Computed values

Within Hartree-Fock, HfAg₂S₂Se (space group C2/m, monoclinic) (under uniaxial strain of +2% in the [010] direction) is found to have a calculated band gap of 8.10 eV. Within DFT (r2SCAN), RTP (TiRbPO₅) (at 10 GPa) is found to have a calculated band gap of 3.72 eV. In experiments on TiRbPO5 (Pna21) at ambient pressure, the optical gap is 3.22 eV (along c, polarized transmission). Within r²SCAN+D3(BJ), C10H12N2O8S2 (space group P-1) (+2% biaxial strain in the (001) plane, other dimensions held) is found to have a calculated band gap of 3.77 eV. Within HSE06+D3(BJ), LaBr3 (space group Cmcm) is found to have a calculated band gap of 3.84 eV. In the lab, LaBr3 (P63/m) shows a band gap of 5.9 eV. Within hybrid DFT (HSE06), SnTi₃O₈ (space group P2, monoclinic) (under uniaxial strain of -0.75% in the [100] direction) is found to have a calculated band gap of 3.94 eV. Within mTASK, PdSrBr₆ (space group R-3, rhombohedral) is found to have a calculated band gap of 1.51 eV. TiZr₂HfO₈ (space group C222, orthorhombic) (-3% biaxial strain parallel to (010)) was studied in hybrid DFT (HSE06), where its calculated band gap equals 4.90 eV. SnAlO₃ (space group P-31m, trigonal) was studied in hybrid DFT (HSE06), where its calculated band gap equals 3.47 eV. Within hybrid DFT (HSE06), titanium orthosilicate (TiSiO₄) (space group P2₁, monoclinic) (lattice fixed to that of SiGeO₄) is found to have a calculated band gap of 5.52 eV. Al₅TaTi₄ (space group P4/mmm, tetragonal) (ε_biax = +1.6% in the (001) plane, all other strains zero) was studied in r²SCAN+rVV10, where its calculated band gap equals 0.00 eV. Ba2RuCdO6 (space group Fm-3m) (on the lattice of Ba2RuZnO6) was studied in hybrid DFT (HSE06), where its calculated band gap equals 0.00 eV. Within rev-vdW-DF2, InB₅N₄P₂ (space group P-6m2, hexagonal) is found to have a calculated band gap of 0.00 eV. Within DFT (PBEsol), TaV₂TiC₄ (space group P2/m, monoclinic) is found to have a calculated band gap of 0.00 eV. InBiSe2 (space group Pm) was studied in hybrid DFT (HSE06), where its calculated band gap equals 0.00 eV. Within hybrid DFT (HSE06), beta-HgS (space group F-43m) (-0.75% biaxial strain in the (001) plane) is found to have a calculated band gap of 0.40 eV. When HgS (F-43m) is measured, the optical gap is 0.54 eV (film, absorption edge from transmission and reflection). Al3GaO4 (space group C2) (+2% biaxial strain in the (001) plane) was studied in DFT (r2SCAN), where its calculated band gap equals 2.63 eV. Within hybrid DFT (HSE06), CO2 (space group I-42d) is found to have a calculated band gap of 10.06 eV. Ga₄ZnMn₅ (space group P4/mmm, tetragonal) was studied in PBEsol+DMFT, where its calculated band gap equals 0.00 eV. Within DFT (PBEsol), TaMo3Ni2Co2 (space group Fmm2) is found to have a calculated band gap of 0.00 eV. Within hybrid DFT (HSE06), Ba2Ag2O2Se (space group Immm) is found to have a calculated band gap of 1.08 eV. HfSn4Se10 (space group P-3m1) was studied in rSCAN, where its calculated band gap equals 0.86 eV. Within B1WC, KBrI₆ (space group C2/m, monoclinic) is found to have a calculated band gap of 1.93 eV. InZnAgSe₃ (space group Cm, monoclinic) was studied in DFT (r2SCAN), where its calculated band gap equals 0.37 eV. Sc₄BSb₂ (space group I4/mmm, tetragonal) (-3% biaxial strain parallel to (100)) was studied in hybrid DFT (HSE06), where its calculated band gap equals 0.00 eV. Within DFT (PBEsol), In₃Pd₂ (space group P-3m1, trigonal) (-1% biaxial strain parallel to (10-10)) is found to have a calculated band gap of 0.00 eV. Within hybrid DFT (HSE06), AgYO₃ (space group R-3c, rhombohedral) is found to have a calculated band gap of 0.00 eV. Within optB88-vdW, Pt₄NbSe₈Te₂ (space group P3m1, trigonal) (+1.6% biaxial strain parallel to (0001)) is found to have a calculated band gap of 0.00 eV. Within hybrid DFT (HSE06), Al₅GaInP₇ (space group R3m, rhombohedral) is found to have a calculated band gap of 1.79 eV. Within ωB97X, YScCO (space group P63mc) (on the lattice of YAlCO) is found to have a calculated band gap of 7.22 eV. Within DFT (PBEsol), ZrMoSn2S8 (space group C2/m) is found to have a calculated band gap of 0.00 eV. Within DFT (PBEsol), RhIrCr₆ (space group Pm-3, cubic) (-2% biaxial strain parallel to (001)) is found to have a calculated band gap of 0.00 eV. KMgCuO2 (space group P2/c) was studied in DD-PBE0, where its calculated band gap equals 3.75 eV.